Computed values

Ag3AsO4 (P-43n), at 6 GPa
functional: HSE06 hybrid DFT
remark: doubtful
theoretical band gap: 1.13 eV
expt.: Ag3AsO4 (P-43n) at ambient pressure: band gap 1.6 eV (powder)

CH₄N₂Se (Pmc2₁, orthorhombic), shear strain of +5.4% between the [100] and [001] directions
functional: rVV10
remark: doubtful
hole mass (harmonic mean over directions): 1.046 m_e